Simulation summary

Within PBEsol, monoclinic Pb5 S2 Sn1 Te4 (Pm) (-3.6% biaxial strain in the (100) plane, other dimensions held) (remark: doubtful: the gap is so narrow that the bands may be crossed or inverted) is found to have a calculated band gap of 0.08 eV.
Within HISS, NiPt5Fe2 (I4/mmm) is found to have a calculated band gap of 0.00 eV.
Within HSE06, orthorhombic platinum germanide (PtGe2) (Pnnm) (+1% biaxial strain in the (001) plane) is found to have a calculated band gap of 0.00 eV. As measured, unstrained PtGe2 (Pnnm) has a band gap of 0 eV (metallic, no gap).
cubic Co3NiRu4 intermetallic (Im-3m) (on the lattice of Co3NiMn4) was studied in HSE06, where its calculated band gap equals 0.00 eV.
Within HSE06, orthorhombic Mg5Ag3 intermetallic (Cmmm) is found to have a calculated band gap of 0.00 eV.
Within rVV10, KrH2 (P42/mnm) is found to have a calculated band gap of 7.94 eV.
Within r2SCAN, tetragonal Ga2 P4 Si1 Zn1 (I-42m) is found to have a calculated band gap of 1.73 eV.
Within HISS, AgIn2BiI6 (R3) is found to have a calculated band gap of 2.31 eV.
tetragonal Be1 Ge2 P4 Pb1 (I-4) (on the lattice of BeCdGe2P4) was studied in PBEsol, where its calculated band gap equals 0.00 eV.
Within LDA, CaGeTe2 (R-3m) (at 1 GPa) is found to have a calculated band gap of 1.44 eV.
hexagonal ordered Y2In0.5Al0.5 (P-6m2) (on the lattice of Sc4InAl) was studied in HSE06, where its calculated band gap equals 0.00 eV.
rhombohedral calcium yttrium tin oxide (CaY2SnO6) (R3) (+1.5% biaxial strain in the (10-10) plane) was studied in HSE06, where its calculated band gap equals 5.21 eV.
Within HSE06, Ru4Zr3Ge (Im-3m) is found to have a calculated band gap of 0.00 eV.
trigonal Cl1 F2 Na3 (P-3m1) was studied in B1WC, where its calculated band gap equals 5.30 eV.
Within HSE06+D3(BJ), orthorhombic N (Immm) (at 4.5 GPa) is found to have a calculated band gap of 8.37 eV. Measurements on N2 (Pa-3) find an optical gap of 8.5 eV (film, 6 K, VUV absorption).
Within PBEsol, PbO (I4/m) is found to have a calculated band gap of 1.17 eV. Experiment gives PbO (tetragonal, P4/nmm) a band gap of 1.9 eV (indirect).